1. tetragonal CoFeNi₂ (space group P4mm, no. 99), under uniaxial strain of +2% in the [001] direction: r2SCAN meta-GGA density of electronic states g(E) within roughly 0.2 eV on either side of the Fermi level 0.702 states/eV per atom, Fermi-surface average of vF 3.782 10⁵ m/s, DOS spin polarization near EF -63.89 %, largest atomic spin magnetic moment 2.912 μ_B
2. trigonal Cr₂NbMoN₄ (space group P3m1, no. 156), (0001)-plane biaxial strain: +1.5%: vdW-DF-C09 density of electronic states g(E) within roughly 0.2 eV on either side of the Fermi level 0.503 states/eV per atom
3. tetragonal CdO (cadmium oxide) (space group P4/nmm, no. 129), in the SnO lattice: DFT-LDA density of electronic states g(E) within roughly 0.2 eV on either side of the Fermi level 0.612 states/eV per atom
4. orthorhombic ordered AgIn₀.₅Al₁.₅ (space group Fmm2, no. 42): DFT (PBEsol) density of electronic states g(E) within roughly 0.2 eV on either side of the Fermi level 0.379 states/eV per atom
5. Zn3Sb2P4 (space group P-43m): rVV10 (remark: doubtful) density of electronic states g(E) within roughly 0.2 eV on either side of the Fermi level 0.178 states/eV per atom
6. hexagonal MnTe (manganese telluride) (space group P6₃/mmc, no. 194), under uniaxial strain of +2% in the [11-20] direction: DFT-LDA (remark: not the ground state) density of electronic states g(E) within roughly 0.2 eV on either side of the Fermi level 1.258 states/eV per atom, Fermi-surface average of vF 2.756 10⁵ m/s, DOS spin polarization near EF -48.34 %, largest atomic spin magnetic moment 3.189 μ_B; vs measured: MnTe (P63/mmc): ordered moment = 4.62 μB (for Mn, at 2 K, by neutron diffraction, on a single crystal)
7. rhombohedral CSi₃ (space group R3m, no. 160): r2SCAN meta-GGA density of electronic states g(E) within roughly 0.2 eV on either side of the Fermi level 0.160 states/eV per atom, Fermi-surface average of vF 6.670 10⁵ m/s
8. hexagonal Al₂B₂N₃Sb (space group P-6m2, no. 187): rev-vdW-DF2 density of electronic states g(E) within roughly 0.2 eV on either side of the Fermi level 0.491 states/eV per atom